[DFT-HSE06] intermetallic MnGa4Al (I4/mcm), neutral Al-on-Mn antisite defect, 24-atom cell: density of states within about 0.4 eV of the Fermi level = 0.292 states/eV per atom, spin polarisation near the Fermi level = -30.99 %, net spin moment of the cell = 7.176 μB, largest spin moment on one atom = 3.093 μB
[DFT (LDA)] Y5Si3 (P63/mcm): density of states within about 0.4 eV of the Fermi level = 0.696 states/eV per atom
[DFT-PBEsol] magnesium nickel silicide (MgNi2Si2) (I4/mmm): density of states within about 0.2 eV of the Fermi level = 0.495 states/eV per atom, shear modulus (Hill average) = 27.95 GPa, Young's modulus (Hill average) = 78.30 GPa, elastic constant C11 = 178.9 GPa, elastic constant C12 = 79.17 GPa, elastic constant C13 = 119.8 GPa
[HISS+SOC] (010) barium magnesium fluoride surface (Cmcm), 7.2 Å film: theoretical band gap = 9.6 eV [lab value: bulk BaMgF4 (Cmc21): optical gap 9.5 eV (absorption onset from transmission and excitation spectra)]
[DFT (LDA)] intermetallic FePdNi6 (P-6m2), neutral Ni-site vacancy (site 2 of 2), 24-atom cell, from the pure elements (remark: doubtful: it includes the strain energy of another functional's geometry): formation energy = 1.7 eV
[HSE06+D3(BJ)] PtPd2Te3Se3 (R3): theoretical band gap = 0.0 eV
[PET-OMat-S (machine-learned potential)] ordered In0.4Al0.6P (I-4m2), S atom occupying a P lattice site (next to 4 In), 1 in 25: substitution energy = -0.5 eV
[r2SCAN+D3(BJ)] HfS4Se2Zr2 (P-3m1), neutral Se-site vacancy, 63-atom cell: mean outward shift of the defect site's first shell of neighbours = 0.328 Å, largest shift of a host atom = 0.331 Å
[AM05] intermetallic Sr8Cu7Pd (P-6m2), far pair: density of states within about 0.4 eV of the Fermi level = 0.529 states/eV per atom
[DFT-PBEsol] SbTe5 (P2/m), In atom occupying a Sb lattice site, 1 in 4: substitution energy = -0.4 eV
[DFT-HSE06] cadmium zinc sulfide (CdZn6S7) (R3m), neutral interstitial H atom, 42-atom cell: theoretical widest gap near the Fermi level = 2.379 eV, theoretical gap between filled and empty levels = 0.000 eV
[DFT-r2SCAN] Cd4Mg2S5Se (Cm): lattice constant a = 15.25 Å, lattice constant b = 4.152 Å, lattice constant c = 9.821 Å
[MACE-MPA-0 (machine-learned potential)] CrCu4FeSe8Si2 (Amm2): shear modulus (Hill average) = 19.14 GPa, Young's modulus (Hill average) = 52.12 GPa, highest zone-centre vibration of the computed cell = 357.1 cm⁻¹, energy of mixing from Cu2FeSiSe4 and Cu2CrSiSe4 in the I-42m structure = 0.779 meV/atom, Poisson's ratio (Hill average) = 0.361, longitudinal speed of sound in a polycrystal = 4.202 km/s
[PBEsol+DMFT] bismuth manganese selenide (BiMnSe3) (P2_1/m), (010) surface plane, 7.3 Å film: largest lasting moment of a d shell in the paramagnet = 3.707 μB, largest instantaneous moment of a d shell = 3.858 μB
[DFT-r2SCAN] (010) LaPd2RhSn3Y2 surface (Amm2), 19.4 Å film: density of states within about 0.2 eV of the Fermi level = 0.455 states/eV per atom
[DFT-PBEsol] lanthanum copper oxide (LaCuO2) (P6_3/mmc), Lu atom occupying a La lattice site, 1 in 8: substitution energy = 0.2 eV